Simulation summary

With optB88-vdW, we obtain for the point defect P_O (3-fold site) in ordered Hf0.75Ti0.25O2 (P-43m) (1 in every 16 substituted) a calculated energy gap between occupied and unoccupied states of 0.458 eV. With MS-PBEl, we obtain for the (0001) surface of RuPt2Al4 (R-3m) (13.7 Å film) a work function of 4.64 eV. Calculations on the point defect Y_Ca in CaScNi2Al4 (Amm2) (1 in every 4 substituted) with DFT-r2SCAN yield a ΔE_sub of -0.92 eV. Calculations on Y3Sc2InN6 (C2) with AM05 yield a calculated largest gap near EF of 0.620 eV and a calculated energy gap between occupied and unoccupied states of 0.620 eV. With r²SCAN+D3(BJ), we obtain for ordered ReS1.5Se0.5 (P-1) a harmonic average of the effective mass of holes over crystal directions of 1.177 m_e. With DFT-r2SCAN, we obtain for the (311) surface of Au (Im-3m) (6.4 Å film) a mean density of states in a window of roughly ±0.2 eV centred on EF of 0.292 states/eV per atom. Calculations on the (110) face of RhPtNiGa (F-43m) (6.3 Å thin film) with DFT-PBEsol yield a work function of 5.05 eV. With DFT-PBEsol, we obtain for the (100) surface of Ti2Ru (I4/mmm) (4.6 Å film) a work function of 3.87 eV. With DFT-HSE06, we obtain for the point defect Cl_O in Ba2MgB2O6 (R-3m) (1 in every 24 substituted) a ΔE_sub of 4.90 eV. With DFT-r2SCAN, we obtain for the (100) face of Mn2Sn3O8 (C2/m) (10.0 Å thin film) a highest spin moment of any atom of 4.294 μ_B. With MACE-MPA-0 (machine-learned potential), we obtain for Si4CGe3 (Cm) a Hill shear modulus of 39.36 GPa, an E_VRH of 101.4 GPa, a Poisson's ratio (Hill) of 0.288, a theoretical Vickers hardness (Hv, empirical model) of 5.944 GPa, an aggregate compressional wave velocity VP of 5.852 km s⁻¹ and a transverse elastic wave velocity in the polycrystal of 3.194 km s⁻¹. Calculations on the (010) face of ordered Cd0.6Zn0.4S0.6Te0.4 (Cm) (8.3 Å thin film) with DFT-r2SCAN yield an ionization potential of 5.92 eV. With DFT-r2SCAN, we obtain for the point defect Sc_Hf in ordered Hf0.5Ti0.5As0.5P0.5 (P-6m2) (1 in every 8 substituted) a unit cell dimension a of 3.640 Å, a c lattice constant of 12.21 Å, an average distance from the dopant site to its 6 nearest neighbors of 2.650 Å and a per-atom volume change ΔV/V0 of 0.303 %. Calculations on InAlPAs (P2221) with DFT-HSE06 yield a calculated Eg of 1.97 eV. Calculations on Co2ZrSi2 (I4/mmm) with optPBE-vdW yield a mean density of states in a window of roughly ±0.4 eV centred on EF of 0.605 states/eV per atom. Calculations on Sc5As4Se (I4/m) with PET-OMat-S (machine-learned potential) yield an elastic modulus C44 of 39.11 GPa, a Poisson's ratio (Hill) of 0.239, an aggregate compressional wave velocity VP of 5.616 km s⁻¹, a transverse elastic wave velocity in the polycrystal of 3.288 km s⁻¹ and a Debye temperature ΘD from the average sound velocity of 395.6 K. Experiment gives TaSi2 (P6422) a volume of 14.47 Å³/atom (diffraction). Calculations on tantalum disilicide (I4/mmm) with DFT-r2SCAN yield a mean atomic volume of 14.5 Å^3/atom. With DFT-PBEsol, we obtain for K2AgVS4 (Fddd) a ΔHf of -0.97 eV atom⁻¹. With DFT-HSE06, we obtain for Li4SrBi2 (R-3m) a calculated Eg of 0.96 eV. Calculations on the (11-20) face of Ag2Cu4Al (R3m) (6.8 Å thin film) with DFT-PBEsol yield a work function of 4.36 eV. Calculations on the (110) face of Ca2AuGa (Amm2) (9.1 Å thin film) with DFT-HSE06 (remark: doubtful: it includes the strain energy of another functional's geometry) yield a surface energy of 0.67 J/m^2. With PBEsol+DMFT, we obtain for BaMnFeAs2 (I-4m2) a max. long-lived d moment (PM state) of 3.438 μ_B and a max. d-shell μ_inst of 3.624 μ_B. With optB88-vdW, we obtain for Y2Al (Pnma) (remark: doubtful: it includes the strain energy of another functional's geometry) a ΔHf of -0.35 eV atom⁻¹. Calculations on HfNb2Ga2 (P4/mbm) with PET-OMAD-S (machine-learned potential) yield a minimum optical phonon frequency ω_min at the Γ point (imaginary modes negative) of 70.56 cm^-1.